[HSE06, as a correction to r²SCAN+rVV10] orthorhombic SnCu₂Se₂S (Cmc2₁), (100)-oriented surface: HSE06 ionisation potential (IP) for the lowest-energy facet = 5.26 eV, electron affinity (EA) from the HSE06 hybrid functional = 4.57 eV
[r2SCAN meta-GGA] tetragonal La₂CaSe₄ (I-42d): D_calc = 5.66 g cm⁻³, energy relative to competing phases = 15 meV per atom, E_coh per atom = 5.20 eV per atom
[a fit to the RPA's screening (on r²SCAN's bands)] Ag2Ga2SeS3 (C2): inverse screening length = 1.26 Å⁻¹
[r2SCAN meta-GGA] rhombohedral CrMo₇ (R-3m), (21-31)-oriented surface: surface formation energy = 3.2 J m-2
[GGA-PBEsol] Ni2Ga2Ge (P-3m1): average volume per atom = 14 Å³/atom
[r2SCAN meta-GGA] Sr7MgAl12O24Se2 (R3m): bulk modulus B_0 = 85 GPa
[r2SCAN meta-GGA] monoclinic Cu₂SiTe₃ (Cc): theoretical electronic band gap = 0.4 eV
[r²SCAN+rVV10] orthorhombic TlTeF₅ (Pnma), (100)-oriented surface: ionization energy = 7.5 eV
[HSE06 hybrid DFT] Ba2ZrSe2S2 (I4/mmm): theoretical smallest direct band-gap energy E_g,dir = 1.15 eV, theoretical band gap in the presence of spin-orbit coupling = 1.04 eV
[r2SCAN meta-GGA] thortveitite-type V₂Cd₂O₇, (110)-oriented surface: electron affinity (semilocal DFT) = 4.49 eV, semilocal ionisation potential IP = E_vac − E_V = 7.34 eV
[DFT-LDA] Nb5Te4 (I4/m): average volume per atom = 21 Å³/atom; vs observed: volume 21.63 Å³/atom (diffraction)
[r²SCAN+U] tetragonal Mn₅Sr₅O₁₃ (P4/m), (100)-oriented surface, on: cation: energy of adsorption of CO at a metal or metalloid ion site = -0.37 eV
[r²SCAN+rVV10] tetragonal Ga₃NiYGe (I4mm): average volume per atom = 17 Å³/atom
[r2SCAN meta-GGA] hexagonal La₅Si₃ (P6₃/mcm): average volume per atom = 30 Å³/atom; vs observed: La5Si3 (I4/mcm): volume 28.05 Å³/atom (diffraction)
[r2SCAN meta-GGA] monoclinic Al₂Ag₂TeS₃ (C2), (101)-oriented surface: non-dissociative H₂ adsorption energy with the r2SCAN functional = -0.08 eV
[the study of doping limits (r²SCAN+rVV10, against HSE06's band edges)] defect chalcopyrite Al₂HgSe₄: E_C − E_F at the n-type doping limit = 0.20 eV, p-type pinning level E_pin − E_VBM = 0.75 eV, larger of the doping-limit offsets E_C − E_lim(n) and E_lim(p) − E_V = 0.75 eV